Calculated properties

We ran DFT (PBE) on fcc copper and found that its DOS within ~0.2 eV of EF is 0.294 states/eV per atom, its average vF is 11.21 10⁵ m/s, its VRH shear modulus G is 59.34 GPa, its modulus of elasticity (Hill average) is 157.5 GPa, its elastic stiffness coefficient c11 is 193.7 GPa and its elastic stiffness coefficient c12 is 130.9 GPa. In the lab, it shows a shear modulus of 45.5 GPa (polycrystal, 291 K, worked, oscillation method), a Young's modulus of 120 GPa (fcc), a C11 of 168 GPa (fcc, single crystal) and a C12 of 121.4 GPa (cubic, single crystal, 298 K).

We ran DFT (PBE) on anatase (titanium dioxide) (biaxially strained by +3% in the (001) plane) and found that its lowest zone-centre optic mode frequency (negative when imaginary) is -54.96 cm-1.

When trigonal PtCoIrSi6 (P3m1) (under 4.5 GPa) is calculated with DFT-LDA, the DOS within ~0.2 eV of EF is 0.252 states/eV per atom.

When spinel MgGa2O4 (Fd-3m) (-2% biaxial strain in the (001) plane) is calculated with DFT (PBEsol), the electron band mass is 0.29 m₀.

We ran SevenNet-0 (machine-learned potential) on orthorhombic CuMgPCl (Pmm2) (uniaxial strain ε = -0.75% along [100]) and found that its volume is 21.0 Å³ per atom.

We ran DFT (PBEsol) on orthorhombic HFeO2 (Pmn2_1) and found that its volumetric mass density is 5.385 g/cc, its average nearest-neighbor distance ⟨dNN⟩ is 1.353 Å, its unit-cell parameter a is 2.778 Å, its b is 4.203 Å, its cell parameter along the c axis is 4.693 Å and its minimum nearest-neighbour distance for Fe is 1.890 Å. In the lab, HFeO2 (goethite, Pnma) shows a density of 4.3 g/cm³ (specific gravity).

When a nanosheet of Zr2SSe3 is calculated with DFT (PBEsol), the calculated bandgap energy is 0.79 eV.

We ran PET-OMAD-S (machine-learned potential) on trigonal Ta5HfC6 (P-3m1) and found that its volume is 11.1 Å³ per atom.

We ran PBE+U on cubic VMnBa2O6 (Fm-3m) and found that its unit-cell parameter a is 8.030 Å.

When orthorhombic Al3CuNiRu3 (Amm2) (biaxially strained by -0.5% in the (001) plane) is calculated with DFT (r2SCAN), the DOS within ~0.2 eV of EF is 0.885 states/eV per atom.

When trigonal Mg2CaSb2 (P-3m1) is calculated with DFT (PBEsol), the hole effective mass (harmonic mean over directions) is 0.206 m₀.

When tetragonal NbHfSr2O6 (P4/mmm) is calculated with MACE-MPA-0 (machine-learned potential), the VRH shear modulus G is 82.76 GPa and the modulus of elasticity (Hill average) is 212.2 GPa.

We ran DFT (PBE) on orthorhombic Ga2In4YLu (Pmm2) (biaxially strained by +3% in the (001) plane) and found that its DOS within ~0.2 eV of EF is 0.423 states/eV per atom.

We ran non-SCC DFTB (tight binding) on 2H-silicon carbide (+1.5% (0001) biaxial strain, out-of-plane dimension fixed) and found that its lowest zone-centre optic mode frequency (negative when imaginary) is 267.7 cm-1.

We ran DFT (PBEsol) on orthorhombic HfNb3O8 (Cmmm) and found that its calculated bandgap energy is 0.00 eV.

We ran r²SCAN+rVV10 on hexagonal Ga2TeS (P-6m2) (biaxially strained by +1.5% in the (0001) plane) and found that its energy relative to the unstrained structure is 3.846 meV atom⁻¹ and its direction-averaged in-plane stress σip (positive for tension) is 1.618 GPa.

When h-Al2Ti (biaxially strained by -0.75% in the (001) plane) is calculated with DFT (PBEsol), the DOS within ~0.2 eV of EF is 0.425 states/eV per atom, the energy relative to the unstrained structure is 1.384 meV atom⁻¹ and the direction-averaged in-plane stress σip (positive for tension) is -1.772 GPa.

We ran hybrid DFT (HSE06) on a nanosheet of PdPtSe2S2 (in-plane εxx = εyy = +0.8%) (remark: doubtful: the cell may not be fully relaxed) and found that its calculated smallest direct gap is 2.309 eV.

We ran r²SCAN+rVV10 on monoclinic Sn5CdO6 (Cm) (keeping the MgSn5O6 lattice) (remark: doubtful: the gap is so narrow that the bands may be crossed or inverted) and found that its calculated bandgap energy is 0.14 eV.

We ran GFN1-xTB (tight binding) on monoclinic Ga5InN6 (Cm) (uniaxial strain ε = +2% along [100]) and found that its energy relative to the unstrained structure is 2.044 meV atom⁻¹ and its axial stress under uniaxial loading (tensile positive) is 2.420 GPa.

We ran SCAN on Ga3AsSb2 (P3m1) (remark: doubtful) and found that its DOS within ~0.2 eV of EF is 0.034 states/eV per atom.

When fcc iridium is calculated with LAK, the DOS within ~0.4 eV of EF is 0.921 states/eV per atom.

We ran DFT (PBEsol) on monoclinic Pd2GeSi (P2_1/m) (biaxially strained by +1.2% in the (001) plane) and found that its DOS within ~0.2 eV of EF is 0.243 states/eV per atom, its energy relative to the unstrained structure is 2.771 meV atom⁻¹ and its direction-averaged in-plane stress σip (positive for tension) is 2.478 GPa.

We ran AM05 on zinc-blende SiGe ([110]–[001] shear strain: +3.38%) (remark: without LO-TO splitting) and found that its top zone-centre optical mode is 417 cm-1. In the lab, Si0.5Ge0.5 (diamond-type random alloy, Fd-3m) shows a highest zone-centre phonon of 490 cm⁻¹ (film, 300 K, Raman scattering).

We ran GFN1-xTB (tight binding) on orthorhombic Ti3HfO8 (Cmmm) and found that its hole effective mass (harmonic mean over directions) is 0.804 m₀.

We ran DFT (PBEsol) on RbLiTa2O6 (Fm-3m) (at 10 GPa) and found that its electron band mass is 0.38 m₀.

When monoclinic V3Ti2HfN6 (C2/m) (uniaxial strain ε = +2% along [001]) is calculated with GFN1-xTB (tight binding) (remark: doubtful: it relaxed to a cell whose proportions differ from the given one's by over 8%), the volume is 8.6 Å³ per atom.

When a sheet of AsSbSTe2 (+3% biaxial strain in its plane) is calculated with AM05, the electron band mass is 0.09 m₀.

When orthorhombic SnGeSi4 (C222) is calculated with PET-MAD-S 1.6 (machine-learned potential), the formation enthalpy is 0.09 eV per atom.

When α-PbO2-type tin dioxide (Pbcn) (uniaxial strain ε = -2.25% along [100]) is calculated with DFT (r2SCAN) (remark: without LO-TO splitting), the top zone-centre optical mode is 749 cm-1. Measurements on unstrained SnO2 (rutile, P42/mnm) find a highest zone-centre phonon of 777 cm⁻¹ (single crystal, B2g mode).

When L12 titanium trialuminide (Pm-3m) is calculated with DFT (r2SCAN), the Poisson's ratio (Hill) is 0.223, the aggregate compressional wave velocity VP is 7.993 km/s, the speed of sound (shear waves, polycrystal) is 4.775 km/s and the θD from elastic constants is 631.6 K. Experiment gives TiAl3 (I4/mmm) a Poisson's ratio of 0.18. Experiment gives TiAl3 (I4/mmm) a Debye temperature of 681 K (single crystal, 295 K, from elastic constants, ultrasonic velocities).

When cubic CaZrO3 (Pm-3m) is calculated with HSEsol, the calculated smallest direct gap is 5.267 eV.